First-principles data

| compound | symmetry | system | method | result | experimental value |
|---|---|---|---|---|---|
| HfSnO4 | Cmmm | -1% uniaxial strain along [001] | GGA-PBE | d_max from Hf to its first coordination shell 2.105 Å; mean transverse strain ε_trans 0.328 % | - |
| cubic strontium hexaboride | Pm-3m, No. 221 | ε_[110] = -1.6%, uniaxial | PET-OMAD-S (machine-learned potential) | frequency of the lowest Γ-point optical mode (negative values denote imaginary frequencies) 191.1 cm⁻¹ | - |
| rhombohedral SnGe₂Si₇ | R3m, No. 160 | biaxial ε∥ = +0.75%, (0001) plane | GGA-PBE | ε⊥ (normal to the (0001) plane) -0.285 % | - |
| cubic palladium | Fm-3m, No. 225 | - | r²SCAN | C44 64.73 GPa | C44 = 71.7 GPa (at room temperature, on a single crystal) |